First-principles data

1. O2Sn (P4_2/nmc): GW (G₀W₀@PBEsol) computed bandgap 1.82 eV [measured: O2Sn (rutile, P42/mnm): band gap = 3.6 eV (direct, low temperature)]
2. CaSn (Cmcm), -2% uniaxial strain along [001]: WC near-Fermi-level density of states (DOS, window half-width ≈ 0.2 eV) 0.463 states/eV per atom, strain energy per atom 2.471 meV per atom, uniaxial stress (+ tensile, − compressive) -1.470 GPa
3. BiI (P6_3/mmc): SCAN (remark: doubtful) near-Fermi-level density of states (DOS, window half-width ≈ 0.2 eV) 1.008 states/eV per atom
4. ordered W0.5Mo0.5N (P-6m2): PET-OMat-S (machine-learned potential) V/N 10.2 Å³/atom
5. ClFSr (F-43m): PBE lowest zone-center optical phonon frequency (negative if imaginary) 101.0 cm^-1
6. Ag3AsLi3P (P3m1), 5 GPa: PBE near-Fermi-level density of states (DOS, window half-width ≈ 0.2 eV) 0.051 states/eV per atom
7. HfZr2N3 (P2/m), +1.5% biaxial strain in the (001) plane: SevenNet-0 (machine-learned potential) strain energy per atom 5.453 meV per atom, average in-plane stress (σ_xx + σ_yy)/2 (tensile > 0) 4.784 GPa
8. C5HfNb2Ta2 (P-1), P-1 site ordering: PBEsol V/N 11.2 Å³/atom
9. MnRuTiV (P4mm): PBE near-Fermi-level density of states (DOS, window half-width ≈ 0.2 eV) 0.301 states/eV per atom, mean Fermi velocity ⟨v_F⟩ 4.273 10⁵ m/s
10. B2NP (P3m1), biaxial ε_∥ = +1%, (11-20) plane: PBE (remark: without LO-TO splitting) highest optical phonon frequency at Γ 928 cm^-1
11. Cs2F6Mn (Fm-3m): PBEsol largest single-site spin moment (m_max) 2.690 μ_B
12. GeLaMg (I4_1md), with the lattice vectors of LaAlGe: PBE near-Fermi-level density of states (DOS, window half-width ≈ 0.2 eV) 0.810 states/eV per atom
13. Cs2LiAgCl4 (P4mm): rSCAN hole effective mass (harmonic mean over directions) 1.615 m_e
14. AgH2Li (R-3m): LAK (remark: doubtful: it includes the strain energy of another functional's geometry) E_f -0.03 eV/atom
15. In3GaN4 (P3m1), +2.4% biaxial strain in the (10-10) plane: PBE lattice constant c 11.65 Å, ρ 6.310 g/cm3, mean distance to the closest neighbouring atom 2.112 Å, shortest bond length from N to its first coordination sphere 1.979 Å, maximum first-shell bond length around nitrogen 2.239 Å, lattice strain perpendicular to the (10-10) planes -1.873 %
16. Hf2Se8SnV (P-3m1): r2SCAN net magnetization 0.09 μB/atom
17. GeSi3C3Sn (P3m1), at 2 GPa: rev-vdW-DF2 V/N 14.0 Å³/atom
18. Al3CoCu (P3m1), biaxial ε_∥ = +2%, (11-20) plane: PBEsol V/N 14.2 Å³/atom
19. EuGa4 (I4/mmm), +1.5% biaxial strain in the (001) plane: LDA (VWN) largest single-site spin moment (m_max) 6.742 μ_B
20. AsBaCdF (P4/nmm), +3% uniaxial strain parallel to [001]: PBEsol (remark: doubtful) static ε_r 19.7
21. Al5N6Y (C2/m): PET-OMat-S (machine-learned potential) V/N 9.6 Å³/atom
22. Co3La2 (Cmce): PBEsol V/N 18.1 Å³/atom [measured: volume = 19.59 Å³/atom (diffraction)]
23. ordered GaP0.5As0.5 (P3m1): PBE+D3 (remark: doubtful: the cell isn't fully relaxed) V/N 22.0 Å³/atom
24. CsNaF2 (P4/mmm): LDA computed bandgap 3.76 eV